According to r²SCAN+SOC, Mo4Nb5Rh2Ta [I4/mmm, #139] has a volume per atom of 16.5 Å3/atom.

At the SevenNet-l3i5 (machine-learned potential) level, Cl3Cs2F2Zn [Amm2, #38] shows a volume per atom of 29.4 Å3/atom.

According to HISS, AgAl3 [C2/c] has a volume per atom of 16.6 Å3/atom.

According to GGA-PBEsol, Pb5S3Se2 [R-3m, #166] (-4.5% uniaxial strain along [0001]) has a volume per atom of 26.4 Å3/atom.

At the GGA-PBEsol level, Ge2Ru2Sr [I4/mmm, #139] (remark: doubtful: it relaxed to a cell whose proportions differ from the given one's by over 8%) shows a volume per atom of 18.7 Å3/atom.

At the r²SCAN+SOC level, BaSrBiBr [R-3m] shows a volume per atom of 42.4 Å3/atom.

According to SevenNet-l3i5 (machine-learned potential), Sr2Bi2O2Se3 [C2/m] has a volume per atom of 25.3 Å3/atom. Experimentally, Sr2Bi2O2Se3 (P21/c) has a volume of 24.33 Å³/atom (295 K, diffraction).

At the r²SCAN level, AgTa [C2/m, #12] shows a volume per atom of 17.3 Å3/atom.

According to revTPSS, ILi2O6Y [R-3, #148] (at 8 GPa) has a volume per atom of 10.9 Å3/atom.

At the PET-MAD-S 1.6 (machine-learned potential) level, HfMoN6Zr4 [P3m1, #156] shows a volume per atom of 11.6 Å3/atom.

According to r²SCAN, MgSe2Sn [R-3m, #166] has a volume per atom of 24.2 Å3/atom.

At the PET-OMAD-S (machine-learned potential) level, AlPSe4 [I-4] shows a volume per atom of 25.3 Å3/atom.

At the GGA-PBEsol level, Ge3PtSr [I4mm, #107] (at 5 GPa) shows a volume per atom of 19.3 Å3/atom.

At the r²SCAN level, Mg2LuAg [F-43m] shows a volume per atom of 21.3 Å3/atom.

According to r²SCAN, Hg3Mg3S4Se2 [Cm, #8] has a volume per atom of 25.5 Å3/atom.

At the MS-B86bl level, BaNiZnAs2 [I-4m2] shows a volume per atom of 21.3 Å3/atom.

According to GGA-PBEsol, τ-MnAl [P4/mmm] has a volume per atom of 12.7 Å3/atom.

At the vdW-DF2 level, Pb2SiS4 [P21/m] shows a volume per atom of 27.8 Å3/atom. Experiment gives Pb2SiS4 (P21/c) a volume of 24.43 Å³/atom (diffraction).

At the HSE level, Pb4SSe3 [R-3m, #166] shows a volume per atom of 28.7 Å3/atom.

According to HSE, CrAs2 (chromium diarsenide) [P-6m2, #187] has a volume per atom of 16.5 Å3/atom.

According to SevenNet-l3i5+D3(BJ) (machine-learned potential), GeS3Se7Zr4 [P3m1, #156] has a volume per atom of 23.5 Å3/atom.

According to PET-OMat-S (machine-learned potential), AgAuIn2Se4 [I-4, #82] has a volume per atom of 28.8 Å3/atom.

At the PET-OMat-S (machine-learned potential) level, InNdOSe2 [P4/nmm, #129] (at 1.5 GPa) shows a volume per atom of 22.3 Å3/atom.

According to vdW-DF2, Br3ClRb4 [Pm-3m, #221] has a volume per atom of 41.5 Å3/atom.